Calculated properties

## GeLi4O6Ti [C2/c, No. 15]
hybrid DFT (HSE06) results
computed band gap: 4.92 eV

## NaCu2TaSe4 [P-42m]
hybrid DFT (HSE06) results
computed band gap: 2.41 eV

## Sn2SeS3 [R-3m]
DFT (r2SCAN) results
computed band gap: 0.60 eV

## S3Br [P-1]
hybrid DFT (HSE06) results
computed band gap: 2.48 eV

## B3O6Sb [C2, No. 5]
hybrid DFT (HSE06) results
computed band gap: 5.32 eV

## PbSnS2 [Pmc21]
hybrid DFT (HSE06) results
computed band gap: 1.16 eV
expt.: PbSnS2 (Pnma): optical gap = 1.05 eV

## AgCl2Rb [Cmcm, No. 63]
hybrid DFT (HSE06) results
computed band gap: 3.68 eV

## SnTe2 [P-3m1, No. 164]
DFT-PBEsol results
computed band gap: 0.00 eV

## Li2O4U [R-3m, No. 166]
r²SCAN+U results
computed band gap: 2.41 eV

## BrIMg [P3m1, No. 156]
hybrid DFT (HSE06) results
computed band gap: 4.23 eV

## AlPS4 [P222, No. 16]
r²SCAN+rVV10 results
computed band gap: 2.86 eV

## Br3HgRb [R-3c, No. 167]
hybrid DFT (HSE06) results
computed band gap: 0.57 eV

## Cl3OW [Immm, No. 71]
hybrid DFT (HSE06) results
computed band gap: 1.21 eV

## ordered CaSn0.5Ge0.5Te2 [Cmc21, No. 36]
hybrid DFT (HSE06) results
computed band gap: 1.04 eV

## BrMg4S2Sb [I-42m, No. 121]
r²SCAN+rVV10 results
computed band gap: 1.54 eV

## BaNNbO2 [Pmc21, No. 26]
hybrid DFT (HSE06) results
computed band gap: 2.78 eV
expt.: BaNNbO2 (alloy, Pm-3m): band gap = 1.8 eV (optical absorption edge)

## CaCl6Cs2Ge [Fm-3m, No. 225]
an optimally tuned hybrid with spin-orbit coupling results
computed band gap: 6.17 eV

## B2RaS4 [P4/n, No. 85]
r²SCAN+rVV10 results
computed band gap: 3.27 eV

## Cr3Sc2Si4 [Pnma, No. 62]
DFT (r2SCAN) results
computed band gap: 0.00 eV

## LaCd2SbO6 [Pc]
DD-r²SCANH with spin-orbit coupling results
computed band gap: 4.15 eV

## orthorhombic perovskite CaS3Zr
r²SCAN+rVV10 results
computed band gap: 1.53 eV

## scheelite-type BaO4W [I41/a, No. 88]
DD-r²SCANH with spin-orbit coupling results
computed band gap: 7.86 eV

## BNbRh [Pnma, No. 62]
DFT (r2SCAN) results
computed band gap: 0.00 eV

## Al2ZnZr [P42/mmc, No. 131]
DFT (r2SCAN) results
computed band gap: 0.00 eV

## LiSrAs [P-6m2]
hybrid DFT (HSE06) results
computed band gap: 1.21 eV

## chalcopyrite GeP2Zn [I-42d, No. 122]
hybrid DFT (HSE06) results
computed band gap: 1.87 eV
expt.: band gap = 2.2 eV

## O8Pt3Zn2 [R-3m, No. 166]
DFT (r2SCAN) results
computed band gap: 2.14 eV

## O6WZn3 [R-3, No. 148]
hybrid DFT (HSE06) results
computed band gap: 3.98 eV

## Co2Fe2LiP12 [C2/m, No. 12]
DFT (r2SCAN) results
computed band gap: 0.00 eV

## Dy2O2Se [P-3m1]
DFT (r2SCAN) results
remark: 4f levels left out
computed band gap: 2.52 eV

## AgO [P42/mmc, No. 131]
hybrid DFT (HSE06) results
computed band gap: 0.00 eV
expt.: AgO (P21/c): band gap = 1.0 eV (lower end of a quoted experimental range)

## AsPSrZn [Imm2, No. 44]
hybrid DFT (HSE06) results
computed band gap: 0.39 eV